Within PBEsol, 9R-BaRuO3 is found to have a magnetization M of 0.00 μB/atom. Experiment gives BaRuO3 (3C cubic perovskite, Pm-3m) a saturation moment per atom of 0.16 μB.

Cs2CuCl4 (Pnma, orthorhombic) was studied in LDA (remark: in its own antiferromagnetic order), where its magnetization M equals 0.00 μB/atom. When Cs2CuCl4 (I4/mmm) is measured, the saturation moment per atom is 0.1457 μB (along c, 2 K, magnetometry).